Computed values

According to HSE06, Nb6AsP5 [C2, #5] (+3% uniaxial deformation along [100], cell otherwise fixed) has a theoretical band gap of 0.00 eV.

At the PBE+D3(BJ) level, GaBP2 [I212121] (remark: doubtful: it includes the strain energy of another functional's geometry) shows an energy of formation of -0.29 eV/atom.

According to r2SCAN, ordered Sn0.75Si0.25O2 [R-3, #148] (+3% [11-20] uniaxial strain) has an energy relative to the unstrained cell of 9.076 meV/atom and a uniaxial stress, positive in tension of 9.682 GPa.

At the PBEsol level, tetragonal CsO2 shows a volume of 22.3 Å³/atom. Experimentally, it has a volume of 24.55 Å³/atom (diffraction).

At the PBE level, B2 RuAl [Pm-3m] shows a volume of 13.5 Å³/atom. Experimentally, it has a volume of 13.39 Å³/atom (diffraction).

According to PBE+D3, CuSe [P4/nmm, #129] (+1.6% equibiaxial strain in (001)) has a volume of 18.5 Å³/atom. Experimentally, unstrained CuSe (P63/mmc) has a volume of 19.31 Å³/atom (diffraction).

At the PBEsol level, Zn3S2Se [P3m1, #156] (+2% equibiaxial strain in (0001)) shows a lattice constant a of 3.925 Å, a lattice constant c of 18.67 Å, a density of 4.522 g/cm³, a mean distance to the nearest neighbour of 2.354 Å, a shortest distance from S to its first shell of neighbours of 2.319 Å and a longest distance from S to its first shell of neighbours of 2.373 Å.

According to PBEsol, BaSrTi2O6 [Amm2] (+3% biaxial strain in the (001) plane, other dimensions held) (remark: without LO-TO splitting) has a top optical phonon of 626 cm-1.

At the PBEsol level, AlCuPt [P3m1, #156] shows a density of states within about 0.2 eV of the Fermi level of 0.446 states/eV per atom, a shear modulus (Hill average) of 58.79 GPa, a Young's modulus (Hill average) of 158.0 GPa, an elastic constant C11 of 235.0 GPa, an elastic constant C12 of 126.3 GPa and an elastic constant C13 of 124.6 GPa.

At the PBE level, ordered Mg0.25Cd0.75Se0.5Te0.5 [P3m1, #156] shows an energy of formation of -0.66 eV/atom.

According to PBEsol, L21 Ru2MnSi has a density of states within about 0.2 eV of the Fermi level of 0.581 states/eV per atom, a mean Fermi velocity of 2.961 10⁵ m/s, a spin polarisation near the Fermi level of 94.58 % and a largest spin moment on one atom of 2.791 μB.

According to r2SCAN+D3(BJ), GeGa2Te4 [R-3m, #166] has a volume of 27.2 Å³/atom.

At the PBEsol level, MoTi2NbN4 [P4/mmm, #123] (at 4 GPa) shows a change in volume of -1.217 %.

According to PBE, ordered Hf0.75Zr0.25O2 [P-4m2, #115] (+1.2% equibiaxial strain in (001)) has a strain normal to the (001) plane of -0.454 %.

At the PBE+D3(BJ) level, ReMo3S4Se4 [P3m1, #156] (at 2 GPa) shows a lattice constant a of 3.176 Å, a lattice constant c of 24.25 Å, a density of 7.198 g/cm³, a mean distance to the nearest neighbour of 2.443 Å, a shortest distance from Mo to its first shell of neighbours of 2.394 Å and a longest distance from Mo to its first shell of neighbours of 2.512 Å.

At the EAM (force field) level, AlCu2Ni [R-3m, #166] (+2.25% [0001] uniaxial strain) shows an energy relative to the unstrained cell of 2.804 meV/atom and a uniaxial stress, positive in tension of 3.133 GPa.

At the PBEsol level, Bi2CrFeO6 [R3] (remark: not the ground state) shows a density of 8.643 g/cm³, a mean distance to the nearest neighbour of 2.039 Å, a lattice constant a of 5.525 Å, a lattice constant c of 13.56 Å and a mean distance from the Cr site to its 6 nearest neighbours of 1.972 Å.

According to MACE-MPA-0 (machine-learned potential), SnLi2Pb [Fm-3m, #225] (strained +1.5% in shear between [110] and [001]) has a lowest optical phonon at the zone centre (negative if imaginary) of 51.14 cm⁻¹.

At the HSE06@PBE level, BiNa3O4 [Cmmm, #65] (-1.6% equibiaxial strain in (001)) shows a theoretical smallest direct gap of 2.501 eV. Experimentally, unstrained BiNa3O4 (monoclinic, P2/c) has a band gap of 2.61 eV (powder).

At the PBE level, SnIn3 [Cm, #8] (remark: doubtful: it includes the strain energy of another functional's geometry) shows an energy of formation of 0.09 eV/atom.

According to r2SCAN, SnNbS2Se2 [P3m1] (remark: doubtful) has a density of states within about 0.4 eV of the Fermi level of 0.460 states/eV per atom.

According to PBE, Ga2Cu [P-3m1] (on the lattice of Al2Cu) has a mean distance to the nearest neighbour of 2.575 Å and a mean distance from the Ga site to its 12 nearest neighbours of 2.782 Å.

According to PBEsol, Al8P5As3 [Pm] (remark: doubtful: it includes the strain energy of another functional's geometry) has an energy of formation of -0.51 eV/atom.

At the rigid-ion Morse (force field) level, CaZnO2 [P3m1] (-1.5% biaxial strain in the (11-20) plane) shows a volume of 14.9 Å³/atom.

According to MACE-MPA-0+D3(BJ) (machine-learned potential), InCa2SbO6 [P4/mmm, #123] has a lowest optical phonon at the zone centre (negative if imaginary) of -132.1 cm⁻¹.

At the MACE-MPA-0 (machine-learned potential) level, ordered In0.5Ga0.5N [R-3m, #166] shows a lowest optical phonon at the zone centre (negative if imaginary) of 101.4 cm⁻¹.

At the GW (G0W0@PBE) level, NbAlO4 [P-4m2, #115] (at 2 GPa) shows a theoretical smallest direct gap of 3.496 eV.

At the rSCAN level, ZrBaS3 [P63/mmc, #194] (remark: doubtful: the gap is so narrow that the bands may be inverted) shows a mean electron mass of 0.17 m_e.

According to PBE, WTi3Si4 [Pmm2] has a volume of 14.9 Å³/atom.

At the EAM (force field) level, CoPd2Ni [P3m1] shows a shear modulus (Hill average) of 52.62 GPa, a Young's modulus (Hill average) of 142.8 GPa, an elastic constant C11 of 253.7 GPa, an elastic constant C12 of 149.4 GPa, an elastic constant C13 of 110.6 GPa and an elastic constant C33 of 253.4 GPa.

At the PET-MAD-S 1.6 (machine-learned potential) level, W2MoC2Si [Amm2] (+2.25% shear strain between [001] and [010]) shows an energy relative to the unstrained cell of 0.556 meV/atom and a shear stress of 0.750 GPa.

At the PBEsol level, Hf3GeO8 [Cmmm] (remark: doubtful) shows a hole mass (harmonic mean over directions) of 0.869 m_e.